{"compound": "Cs5RbAu2Ge8", "space_group": "Pm", "method": "MACE-MPA-0 (machine-learned potential)", "shear modulus (Hill average) [GPa]": 6.65, "Young's modulus (Hill average) [GPa]": 17.46, "highest zone-centre vibration of the computed cell [cm⁻¹]": 231.7, "energy of mixing from Rb3AuGe4 and Cs3AuGe4 in the Pmmn structure [meV/atom]": 2.598, "Poisson's ratio (Hill average)": 0.312, "longitudinal speed of sound in a polycrystal [km/s]": 2.253}
{"compound": "monoclinic Na4Mg4Sb3P", "space_group": "Cm", "method": "MACE-MPA-0 (machine-learned potential)", "shear modulus (Hill average) [GPa]": 11.74, "Young's modulus (Hill average) [GPa]": 30.63, "highest zone-centre vibration of the computed cell [cm⁻¹]": 315.6, "energy of mixing from NaMgP and NaMgSb in the P63mc structure [meV/atom]": 22.54, "Poisson's ratio (Hill average)": 0.305, "longitudinal speed of sound in a polycrystal [km/s]": 4.001}
{"compound": "monoclinic AgAlSSe", "space_group": "Cc", "method": "PET-OMAD-S+D3(BJ) (machine-learned potential)", "shear modulus (Hill average) [GPa]": 12.22, "Young's modulus (Hill average) [GPa]": 34.23, "highest zone-centre vibration of the computed cell [cm⁻¹]": 442.7}
{"compound": "orthorhombic TaTi2NbO8", "space_group": "Pmmm", "method": "MACE-MPA-0 (machine-learned potential)", "shear modulus (Hill average) [GPa]": 79.53, "Young's modulus (Hill average) [GPa]": 210.5, "highest zone-centre vibration of the computed cell [cm⁻¹]": 597.3, "Poisson's ratio (Hill average)": 0.323, "longitudinal speed of sound in a polycrystal [km/s]": 7.130, "transverse speed of sound in a polycrystal [km/s]": 3.643}
{"compound": "monoclinic NaH3SeO5", "space_group": "Cc", "method": "PBEsol", "shear modulus (Hill average) [GPa]": 11.61, "Young's modulus (Hill average) [GPa]": 30.13, "highest zone-centre vibration of the computed cell [cm⁻¹]": 3356, "Poisson's ratio (Hill average)": 0.298, "longitudinal speed of sound in a polycrystal [km/s]": 3.910, "transverse speed of sound in a polycrystal [km/s]": 2.098}
{"compound": "monoclinic MgGeO3 (magnesium metagermanate)", "space_group": "C2/m", "method": "MACE-MPA-0+D3(BJ) (machine-learned potential)", "shear modulus (Hill average) [GPa]": 44.92, "Young's modulus (Hill average) [GPa]": 121.9, "highest zone-centre vibration of the computed cell [cm⁻¹]": 790.3, "Poisson's ratio (Hill average)": 0.357, "longitudinal speed of sound in a polycrystal [km/s]": 6.546, "transverse speed of sound in a polycrystal [km/s]": 3.086, "experiment": "MgGeO3 (ilmenite structure, R-3): longitudinal speed of sound = 7.97 km/s (polycrystal), transverse speed of sound = 4.21 km/s (polycrystal)"}
{"compound": "Zn12SeSTe10", "space_group": "P1", "method": "MACE-MPA-0 (machine-learned potential)", "shear modulus (Hill average) [GPa]": 21.17, "Young's modulus (Hill average) [GPa]": 55.22, "highest zone-centre vibration of the computed cell [cm⁻¹]": 257.6, "energy of mixing from Zn6SeTe5 and Zn6STe5 in the C2 structure [meV/atom]": -0.093, "Poisson's ratio (Hill average)": 0.304, "longitudinal speed of sound in a polycrystal [km/s]": 3.770}
{"compound": "cubic RbCdF3 (rubidium trifluorocadmate)", "space_group": "Pm-3m", "method": "SevenNet-0 (machine-learned potential)", "shear modulus (Hill average) [GPa]": 22.15, "Young's modulus (Hill average) [GPa]": 58.46, "elastic constant C11 [GPa]": 98.91, "elastic constant C12 [GPa]": 31.60, "elastic constant C44 [GPa]": 16.64, "Poisson's ratio (Hill average)": 0.320, "experiment": "shear modulus = 25.7 GPa (cubic perovskite, 298 K, Hill average of single-crystal elastic constants, ultrasonic pulse), C11 = 109.6 GPa, C12 = 37.3 GPa, C44 = 20.4 GPa, Poisson's ratio = 0.316 (cubic perovskite, 298 K, Hill average of single-crystal elastic constants, ultrasonic pulse)"}